Calculations on a freestanding sheet of BiSbTe₃ (P2₁/m, No. 11) (1 layer thick) with PBEsol+D3 yield a directionally averaged hole effective mass (harmonic mean) of 0.672 m0.
With LDA, we obtain for the (010) surface plane of AlB₂N₃ (Cm, No. 8) (6.6 Å thick) a computed smallest valence-to-conduction band gap at the same k-point of 2.322 eV.
Calculations on a neutral oxygen-site vacancy (V_O) (site 1 of 4) in Ba₂Hf₇O₁₆ (R-3, No. 148) (25 atoms per supercell, pure elements as reference) with PBEsol (remark: doubtful) yield a defect formation enthalpy ΔHf of 6.7 eV.
Experimentally, undoped Cs2SnCl6 (Fm-3m) has an optical gap of 4.89 eV (powder, diffuse reflectance). With PBE, we obtain for a scandium dopant on a tin site (Sc_Sn) in vacancy-ordered double perovskite Cs₂SnCl₆ (1 of 4 replaced) a computed largest energy gap near the Fermi level of 2.699 eV and a computed E_LUMO − E_HOMO of 0.000 eV.
With PBE, we obtain for Mn substituting for Cu in Mg2AgCuSb2 (R3m) (1 in 4) a DOS near EF (about ±0.4 eV) of 0.240 states/eV per atom, a spin polarization near the Fermi level of -24.76 %, a total spin magnetic moment of the cell of 3.29 Bohr magnetons and a highest spin magnetic moment among all atomic sites of 3.057 Bohr magnetons.
With PBE+D3(BJ), we obtain for HfSnS₂Se₂ (Pm, No. 6) a compression modulus of 33 GPa.
Calculations on the (100) surface plane of TiMoSi₂ (Pmn2₁, No. 31) (3.9 Å thick) with PBEsol yield an E_vac − EF of 4.5 eV.
With PBEsol, we obtain for InGaAl₂SbAs₃ (Pm, No. 6) (remark: doubtful) a VRH shear modulus G of 31.14 GPa, an isotropic Young's modulus in the Voigt–Reuss–Hill (VRH) scheme of 79.70 GPa, an isotropic Poisson ratio (VRH) of 0.280, a HV (empirical estimate) of 4.702 GPa, a vL (polycrystal) of 4.638 km s⁻¹ and a transverse sound velocity vt of the polycrystalline aggregate of 2.564 km s⁻¹.